{"formula": "GaSSe", "sg": "Pmna", "xc": "PET-MAD-S 1.6 (machine-learned potential)", "mean atomic volume [Å³ per atom]": 24.1}
{"formula": "potassium lutetium sulfide", "sg": "P63/mmc", "xc": "CHGNet 0.3.0 (machine-learned potential)", "mean atomic volume [Å³ per atom]": 25.2, "measured": "KLuS2 (R-3m): volume 24.61 Å³/atom (301 K, diffraction)"}